compound & symmetry & system & functional & remark & result & experiment \\
\hline
Al$_{4}$In$_{2}$Te$_{3}$Se$_{3}$ & - & nanosheet & PBE+D3(BJ) & doubtful & VBM depth below vacuum 5.21 eV & - \\
TiMoS2Te2 & P-6m2 & Bi substituting for Mo, 25% Bi & DFT (r2SCAN) & - & near-Fermi-level density of states (DOS, window half-width ≈ 0.4 eV) 0.513 states/eV per atom & - \\
ordered Ga$_{0.8}$Al$_{0.2}$Sb & Imm2 & (100) face, t$_{film}$ = 8.8 Å & DFT (PBE) & - & VBM depth below vacuum 4.59 eV & - \\
Ag & - & (001)-oriented film, thickness: approx. 10 Å & DFT (PBEsol) & - & E$_{vac}$ − E$_{F}$ 4.32 eV & - \\
CuZnSn & Fmmm & (110) face, t$_{film}$ = 6.8 Å & DFT (PBE) & - & mean nearest-neighbour distance 2.584 Å; distance between the top and bottom atomic planes of the slab 5.860 Å; closest atom–atom distance 2.509 Å & - \\
MnCo$_{3}$ & P4/mmm & - & DFT (PBEsol) & - & mean atomic volume 11.1 Å³ per atom & - \\
ordered HfS$_{0.5}$Se$_{1.5}$ & C2/m & nanosheet, 3-layer-thick film & DFT (r2SCAN) & - & calculated band gap E$_{g}$ 0.77 eV & bulk HfS0.5Se1.5 (alloy, P-3m1): band gap = 1.35 eV (300 K, optical absorption edge) \\
Lu3ScGa2Al2O12 & R3 & - & DFT (PBE) & - & ΔE$_{f}$ -2.90 eV atom⁻¹ & - \\
ordered Ta$_{0.5}$Nb$_{0.5}$Ru & P4/mmm & - & PET-MAD-S 1.6 (machine-learned potential) & - & C$_{44}$ 33.73 GPa; Poisson's ratio (Hill) 0.383; longitudinal sound velocity v$_{l}$ (polycrystalline) 4.580 km/s; transverse elastic wave velocity in the polycrystal 1.998 km/s; θ$_{D}$ from the mean sound velocity 267.0 K & - \\
NaCoCl$_{3}$ & Cmcm & - & DFT (PBEsol) & - & cell parameter a 3.558 Å; unit cell dimension b 12.04 Å; lattice parameter c 8.949 Å & - \\
Rh$_{2}$Al$_{9}$ & P2$_{1}$/c & (001) face, t$_{film}$ = 13.0 Å & SevenNet-0 (machine-learned potential) & - & specific surface energy 1.07 J/m2 & - \\
Sr$_{2}$N & R$\bar{3}$m & (11$\bar{2}$0) face, t$_{film}$ = 7.6 Å & DFT (PBEsol) & - & mean nearest-neighbour distance 2.357 Å; distance between the top and bottom atomic planes of the slab 5.848 Å; closest atom–atom distance 2.321 Å & - \\
zinc-blende Si$_{0.5}$Ge$_{0.5}$ & - & (110) face, slab thickness 3.9 Å, H-passivated & HSE06@PBE & - & VBM depth below vacuum 5.37 eV & - \\
ordered SnS$_{1.5}$Te$_{0.5}$ & Imm2 & (110) face, t$_{film}$ = 5.4 Å & DFT (PBE) & - & specific surface energy 0.21 J/m2 & - \\
TiIrBr6 & C2 & sheet, 1 layer & DFT (LDA) & - & electron affinity χ 4.94 eV & - \\
3R-MoSSe & - & nanosheet, 1-layer slab & rVV10 & doubtful: it includes the strain energy of another functional's geometry & ΔE$_{f}$ -0.68 eV atom⁻¹ & - \\